First-principles data

L10 PtZn | DFT (LDA) | lowest zone-centre optic mode frequency (negative when imaginary) 165.0 cm^-1
Pa3Sb4 (I-43d), -1% uniaxial strain along [110] | DFT-r2SCAN | ρ 10.29 g/cm³ | average distance from each atom to its closest neighbor 3.110 Å | shortest Sb–neighbor distance in the first coordination shell 3.104 Å | distance from Sb to its farthest first-shell neighbor 3.452 Å | mean transverse normal strain 0.302 %
Sn2Mo2S7Se (P3m1, #156), keeping the Sn2Ge2S7Se lattice | DFT (LDA) | electronic DOS in a window of about ±0.4 eV centered on the Fermi energy 0.479 states/eV per atom
zinc-blende CdS, ε_biax = +3% in the (001) plane, all other strains zero | DFT (LDA) | elastic strain energy 18.41 meV/atom | direction-averaged in-plane stress σ_ip (positive for tension) 3.852 GPa
brookite TiO2 (Pbca), -1.6% biaxial strain in the (010) plane | GFN1-xTB (tight binding) (remark: doubtful) | conduction-band effective mass 2.73 m_e; vs experimental value: unstrained TiO2 (anatase, I41/amd): electron mass 1 m_e (smallest effective mass, slightly oxygen-deficient)
InGaScAlSe6 (R3, #146) | DFT-PBE | reciprocal of the direction-averaged inverse hole effective mass 0.733 m_e
Pb2ZrTiO6 (I4/m, #87), (001)-plane biaxial strain: +3% | DFT-PBE | volume per atom 14.0 A^3/atom
rhombohedral GeTe, ε_biax = +1.5% in the (0001) plane, all other strains zero | PET-OMat-S (machine-learned potential) | lowest zone-centre optic mode frequency (negative when imaginary) 94.33 cm^-1
GaAs (R-3m, #166) | DFT-PBE (remark: doubtful: the gap is so narrow that the bands may be crossed or inverted) | computed smallest direct gap 0.102 eV; vs experimental value: GaAs (F-43m): band gap 1.43 eV (bulk)
Hf4S7Se (P3m1, #156), ε_biax = -2.25% in the (0001) plane, all other strains zero | MACE-MPA-0+D3(BJ) (machine-learned potential) | elastic strain energy 13.15 meV/atom | direction-averaged in-plane stress σ_ip (positive for tension) -4.508 GPa
Mg3Cd3SeTe5 (P3m1), +3.6% biaxial strain in the (10-10) plane | DFT-r2SCAN | conduction-band effective mass 0.16 m_e
TiW3 (Ama2, #40) | r2SCAN+SOC | electronic DOS in a window of about ±0.2 eV centered on the Fermi energy 0.827 states/eV per atom
Ti3V2Ge3 (P6_3/mcm, #193), uniaxial strain ε = +0.8% along [0001] | DFT-r2SCAN | lattice parameter a 7.423 Å | c-axis lattice parameter 5.073 Å | ρ 6.357 g/cm³ | average distance from each atom to its closest neighbor 2.555 Å | shortest V–neighbor distance in the first coordination shell 2.536 Å | distance from V to its farthest first-shell neighbor 2.612 Å
Ta3V3Sb2 (Pmm2) | DFT-PBE | ρ 11.48 g/cm³ | average distance from each atom to its closest neighbor 2.616 Å | lattice parameter a 5.084 Å | b-axis lattice constant 5.223 Å | c-axis lattice parameter 5.114 Å | average of the 14 shortest interatomic distances from the V site 2.992 Å
BaCaMgTeO6 (F-43m) | HSE06@PBE | computed band gap 4.16 eV
Mo3ZnN (Pm-3m, #221) | DFT-PBE | electronic DOS in a window of about ±0.2 eV centered on the Fermi energy 0.683 states/eV per atom
B3 AlAs, at 3 GPa | MS2 | volume per atom 22.1 A^3/atom; vs experimental value: AlAs (F-43m) at ambient pressure: volume 22.67 Å³/atom (diffraction)
TaS2 (R-3m) | optB88-vdW | ab-plane ρ × λ 9.709 10⁻¹⁶ Ω m² | ρ × λ parallel to the c axis 131.1 10⁻¹⁶ Ω m²
VPd3 (Pm-3m) | SCAN | volume per atom 14.3 A^3/atom; vs experimental value: VPd3 (I4/mmm): volume 14.34 Å³/atom (diffraction)
YScTa2O8 (P2, #3), uniaxial strain ε = +1.6% along [010] | MACE-MPA-0 (machine-learned potential) | volume per atom 12.7 A^3/atom
InAlPAs (Pmm2, #25), (001)-plane biaxial strain: +1.2% | PET-MAD-S 1.6+D3(BJ) (machine-learned potential) | elastic strain energy 1.987 meV/atom | direction-averaged in-plane stress σ_ip (positive for tension) 1.099 GPa
Na3LiNiO3 (Cc, #9) | PBE+U | net magnetic moment μ 0.25 μB per atom
MgTaNbO6 (P-42_1m, #113), (001)-plane biaxial strain: -2.4% | DFT-PBEsol | elastic strain energy 14.30 meV/atom | direction-averaged in-plane stress σ_ip (positive for tension) -8.248 GPa
Rb2MnV2O8 (P4bm) | PBE+U | net magnetic moment μ 0.23 μB per atom